DFT results

Task: estimate the HSE06+D3(BJ) result for copper stannate (CuSnO3) in Pmma.
Answer: V/N 11 Å³ per atom

Q: What does r²SCAN give for AlMg2LiSe4 in I-4?
A: The formation enthalpy is -1.4 eV atom⁻¹.

Q: What does revM11 give for AlSc2YN4 in R-3m (at 6 GPa)?
A: The calculated band gap E_g is 6.7 eV.

Q: What does PBEsol give for pyrite-type lead dioxide in Pa-3?
A: The softest optical mode frequency at q = 0 (negative if unstable) is -40.09 1/cm.

Q: What does PBEsol give for TiHf2GeC4 in P3m1?
A: The Hill shear modulus is 48.66 GPa, the E_VRH is 132.5 GPa, the elastic modulus C11 is 237.2 GPa, the elastic modulus C12 is 117.8 GPa and the elastic modulus C13 is 128.7 GPa.

Q: What does r²SCAN+rVV10 give for germanium selenide (GeSe) in R-3m (+1.2% shear strain between [1-100] and [11-20])?
A: The softest optical mode frequency at q = 0 (negative if unstable) is 68.63 1/cm.

Task: estimate the SOGGA result for ZnPb2HgTe4 in C2/m.
Answer: formation enthalpy -0.2 eV atom⁻¹

Task: estimate the PBEsol result for BiTaNa2O6 in Fm-3m.
Answer: V/N 13 Å³ per atom

Task: estimate the r²SCAN result for Zn4Au2Pt3Rh3 in I4/mmm (-2.4% uniaxial strain along [001]) (remark: doubtful: two programs disagree under PBEsol).
Answer: maximum first-shell bond length around rhodium 3.010 Å

Task: estimate the HSEsol result for In4N3As in Pmm2 (remark: without LO-TO splitting).
Answer: top zone-centre optical mode 559 1/cm

Task: estimate the SevenNet-l3i5 (machine-learned potential) result for A15 SnZr3.
Answer: formation enthalpy -0.4 eV atom⁻¹

Q: What does HSE06 give for Bi2AlIn in Pmmn?
A: The N(E) within ~0.2 eV of E_F is 0.359 states/eV per atom.

Task: estimate the r²SCAN+D4 result for Zn2K2STe2 in C2/m.
Answer: m_e* 0.32 m_e

Q: What does PET-OMat-S (machine-learned potential) give for HfZnN2 in I-42d?
A: The V/N is 14 Å³ per atom.

Task: estimate the HSE06 result for Pb4SSe3 in Pmmm.
Answer: softest optical mode frequency at q = 0 (negative if unstable) -52.42 1/cm

Task: estimate the HSE06 result for Al2In2NP3 in Pmm2 (-1.5% uniaxial strain along [010]) (remark: without LO-TO splitting).
Answer: top zone-centre optical mode 656 1/cm

Q: What does AM05 give for cubic antiperovskite PbSr3O (+2% biaxial strain in the (110) plane) (remark: without LO-TO splitting)?
A: The top zone-centre optical mode is 240 1/cm.

Task: estimate the r²SCAN result for delafossite silver aluminate in R-3m (at 3 GPa).
Answer: V/N 11 Å³ per atom
Experiment gives AgAlO2 (P63/mmc) at ambient pressure a volume of 11.09 Å³/atom (diffraction).

Task: estimate the Stillinger-Weber (force field) result for Zn7CdS4Se4 in P3m1.
Answer: softest optical mode frequency at q = 0 (negative if unstable) 31.10 1/cm

Q: What does MACE-MPA-0 (machine-learned potential) give for AlCu in P2/m?
A: The V/N is 14 Å³ per atom.
As measured, AlCu (C2/m) has a volume of 14.03 Å³/atom (diffraction).

Q: What does WC give for Mg3ZnO4 in P-6m2?
A: The calculated minimum vertical band gap is 2.744 eV.

Q: What does SCAN give for Mo4CoNb in Cmm2?
A: The N(E) within ~0.2 eV of E_F is 0.715 states/eV per atom.

Q: What does PET-MAD-S 1.6 (machine-learned potential) give for InCuAuY in Imm2?
A: The V/N is 20 Å³ per atom.

Q: What does PBEsol give for Cu3Au-type Pt3Hf?
A: The V/N is 16 Å³ per atom.
Experiment gives Pt3Hf (P63/mmc) a volume of 15.83 Å³/atom (diffraction).

Q: What does r²SCAN give for ScLiSeTe in P3m1?
A: The m_e* is 1.06 m_e.

Task: estimate the PBE0-1/3 result for Al6As5Sb in P3m1 (-3% biaxial strain in the (0001) plane).
Answer: calculated band gap E_g 1.8 eV

Task: estimate the PET-MAD-S 1.6 (machine-learned potential) result for Al4TiHf in F-43m.
Answer: K_0 110 GPa

Q: What does MACE-MPA-0+D3(BJ) (machine-learned potential) give for Ga2InS2Se in Cm?
A: The V/N is 24 Å³ per atom.

Q: What does r²SCAN+D3(BJ) give for ZnLuPO in R-3m?
A: The harmonic mean of the directional hole effective masses is 0.357 m_e.

Q: What does PBEsol give for SbNbO4 in Cmc2_1 (-0.8% biaxial strain in the (001) plane)?
A: The strain energy E_s is 1.217 meV atom⁻¹ and the mean in-plane stress (negative in compression) is -1.780 GPa.

Q: What does r²SCAN give for GaPtNb in F-43m?
A: The V/N is 18 Å³ per atom.

Q: What does r²SCAN give for SrGeP in P4/nmm?
A: The formation enthalpy is -0.8 eV atom⁻¹.